DFT results

Within r2SCAN+D3(BJ), substitutional Sb on the Ta site (Sb_Ta) (site 2 of 2) in Ta₂W₃S₈Se₂ [P1] (substituted fraction x = 1/4) (remark: doubtful: the average over energy may be far from the value at the Fermi level itself, and can even change the other way) is found to have a D(E) averaged from about 0.4 eV below to about 0.4 eV above EF of 0.241 states/eV per atom. Within TASK, Ga₂SiTe [I-42d] (remark: doubtful) is found to have a conduction-band effective mass of 0.18 m0. A neutral vacant S site (Va_S) (site 4 of 4) in ZrW₂MoS₈ [Cm] (relative to the pure elements, supercell of 24 atoms) was studied in rVV10 (remark: doubtful: it relaxed to a cell whose proportions differ from the given one's by over 8%), where its formation energy E_f equals 2.30 eV. Within r2SCAN+D3(BJ), a 2D form of SbVS₄ [C2/m] (2L) is found to have a cleaving energy of 0.35 J m⁻². Within r²SCAN, the (110) surface of Hf3Pd5 [P4/mmm] (9.6 Å film) is found to have a mean nearest-neighbour distance of 2.704 Å, a slab thickness between the outermost nuclei of 7.229 Å and a minimum atomic pair distance r_min of 2.669 Å. Within LMBJ, substitutional Rh on the Fe site (Rh_Fe) in FeSi₄P₄ [P1] (substituted fraction x = 1/4) is found to have a calculated largest gap near EF of 1.441 eV and a calculated electronic gap between occupied and empty levels of 0.000 eV. When undoped FeSi4P4 (P1) is measured, the band gap is 1.18 eV (powder, diffuse reflectance). Within r²SCAN, Ba substituting for Sr in Sr2Ca2Au [C2/m] (1 in 12) (remark: doubtful: the cells may differ in a second way, such as a distortion that only some of them made, so their differences needn't come from the stated change) is found to have a substitution energy E_sub of 0.00 eV. Sr3Ca3Sn10 [C2] was studied in SCAN+rVV10, where its D(E) averaged from about 0.4 eV below to about 0.4 eV above EF equals 0.381 states/eV per atom.